crystal; symmetry; experiment; functional; longitudinal speed of sound [km/s]; transverse speed of sound [km/s]; Debye temperature [K]
hexagonal CeNi2Al3; P6/mmm; -; r2SCAN+D4; 6.16; 3.68; 481
cubic Cu; Fm-3m; longitudinal speed of sound = 4.86 km/s (298 K, isotropic average from elastic moduli), transverse speed of sound = 2270 m/s (298 K, rolled), Debye temperature = 343 K (calorimetric, low temperature); optB86b-vdW; 4.96; 2.44; 353
hexagonal close-packed Ti; -; longitudinal speed of sound = 6.07 km/s (polycrystal, 295 K), transverse speed of sound = 3182 m/s, or 3.182 km/s (293 K), Debye temperature = 420 K (low-temperature value); MS2; 6.63; 3.63; 467
skutterudite LaOs4Sb12; -; Debye temperature = 270 K (single crystal, calorimetric, relaxation calorimetry); BLYP; 4.02; 2.31; 256
tetragonal LaCoGe3; I4mm; -; DFT (LDA); 5.06; 2.86; 364
orthorhombic Sb2S3; -; Debye temperature = 310 K (orthorhombic); AM05; 2.87; 1.69; 177
alpha-Ca; -; longitudinal speed of sound = 4.39 km/s, transverse speed of sound = 2210 m/s (α (Cu type, fcc)), Debye temperature = 230 K (fcc, 298 K, calorimetric); optB86b-vdW; 4.10; 2.16; 205
half-Heusler NbFeSb; -; Debye temperature = 375 K (polycrystal, calorimetric, C/T vs T² fit below 11 K); r2SCAN+rVV10; 5.92; 3.24; 414
rhombohedral Sb; R-3m; longitudinal speed of sound = 3.14 km/s (298 K), transverse speed of sound = 1800 m/s (α-As type), Debye temperature = 200 K (0 to 300 K, approximate value); vdW-DF3-opt2; 3.41; 2.05; 204
A15 V3Ga; -; Debye temperature = 310 K (0 K, calorimetric, argon-quenched from 1250 °C); AM05; 5.48; 1.63; 234
zinc-blende AlAs; F-43m; longitudinal speed of sound = 5.7 km/s (approximate, derived from GaAs/AlAs superlattice line frequencies with elastic model, along growth axis, Raman folded acoustic phonons), Debye temperature = 417 K (cubic, 300 K); DFT-PBEsol; 5.81; 3.27; 379
half-Heusler TiCoSb; -; longitudinal speed of sound = 5.699 km/s, transverse speed of sound = 3.23 km/s (half-Heusler, ceramic), Debye temperature = 417 K (half-Heusler, from elastic constants, sound velocity measurement); AM05; 5.88; 3.27; 427
NaBrO3; P213; longitudinal speed of sound = 4 km/s (298 K), transverse speed of sound = 2.236 km/s (cubic, single crystal, 300 K, Hill average of single-crystal constants, adiabatic, ultrasonic pulse), Debye temperature = 247 K; BEEF-vdW; 3.77; 2.20; 287
half-Heusler TiNiSn; F-43m; Debye temperature = 417 K (calorimetric, low-temperature specific heat); r2SCAN+D4; 5.77; 3.26; 420
fluorite CdF2; Fm-3m; longitudinal speed of sound = 4.829 km/s (fluorite, 295 K, Hill average of single-crystal constants, ultrasonic pulse), transverse speed of sound = 2.274 km/s (fluorite, 295 K, Hill average of single-crystal constants, ultrasonic pulse), Debye temperature = 321.9 K (fluorite, 295 K, from elastic constants, Hill average of single-crystal constants, ultrasonic pulse); DFT-PBEsol; 4.84; 2.20; 307
antifluorite Mg2Ge; Fm-3m; Debye temperature = 492 K (from elastic constants measured by sound velocities at 80-300 K); rVV10; 5.86; 3.70; 431
cubic perovskite KTaO3; -; Debye temperature = 311 K (single crystal); DFT-r2SCAN; 7.46; 4.40; 617
rock-salt CaO; Fm-3m; longitudinal speed of sound = 8.211 km/s (rock salt, single crystal, 298 K, Hill average from single-crystal constants, ultrasonic pulse), transverse speed of sound = 4.739 km/s (rock salt, 273 K, Hill average of single-crystal constants, ultrasonic pulse), Debye temperature = 654 K (lime, from elastic constants); rev-vdW-DF2; 8.03; 4.86; 667
monoclinic FeTe2O5Br; P2_1/c; -; r2SCAN+rVV10; 3.52; 1.90; 237
half-Heusler ZrCoSb; F-43m; longitudinal speed of sound = 5.54 km/s (give or take 0.39, at room temperature, by ultrasonic pulse-echo, on a polycrystal), transverse speed of sound = 3.12 km/s (give or take 0.22, at room temperature, by ultrasonic pulse-echo, on a polycrystal), Debye temperature = 392 K (polycrystal, from elastic constants, from speeds of sound); r2SCAN+D3; 5.74; 3.30; 413
rock-salt KCl; -; longitudinal speed of sound = 3.926 km/s (295 K, Voigt-Reuss-Hill average of measured elastic constants), transverse speed of sound = 2.18 km/s (sylvite, isotropic polycrystal average), Debye temperature = 230 K (approximate); r2SCAN+D4; 4.12; 2.30; 235
Mg2Pb; Fm-3m; Debye temperature = 274 K; BLYP; 3.44; 2.08; 223
LuNi2B2C; I4/mmm; Debye temperature = 360 K (calorimetric, specific heat); r2SCAN+D3; 6.07; 3.12; 472
orthorhombic Mn2SiO4; Pnma; longitudinal speed of sound = 6.99 km/s (300 K, isotropic average, from elastic constants), transverse speed of sound = 3.634 km/s (300 K, isotropic average, from elastic constants), Debye temperature = 533 K (single crystal, from elastic constants, mean sound speed from measured single-crystal elastic constants); rVV10; 5.50; 2.91; 417